Computed values

We ran r2SCAN on MnAg5 (space group Cmmm, orthorhombic) and found that its cell volume per atom is 17.1 Å³ per atom.

We ran r2SCAN on PtSbSe (space group P213, cubic) and found that its cell volume per atom is 21.7 Å³ per atom.

When CoNi4Al5 (space group P3m1, trigonal) (-2.4% (0001) biaxial strain) is calculated with LDA, the cell volume per atom is 11.7 Å³ per atom.

We ran rev-vdW-DF2 on Ti2STe3 (space group Pm) and found that its cell volume per atom is 25.0 Å³ per atom.

We ran PET-OMat-S (machine-learned potential) on BeCdHg4Zn2Te8 (space group Cm, monoclinic) and found that its cell volume per atom is 33.0 Å³ per atom.

We ran SevenNet-l3i5 (machine-learned potential) on Ag3SO4F (space group P-43m) and found that its cell volume per atom is 14.6 Å³ per atom.

When GeSe (space group I4/mmm) is calculated with r²SCAN+rVV10, the cell volume per atom is 23.9 Å³ per atom. Experiment gives GeSe (Pnma) a volume of 22.91 Å³/atom (diffraction).

We ran PBEsol on Hf5MoC4N2 (space group C2/m) and found that its cell volume per atom is 11.6 Å³ per atom.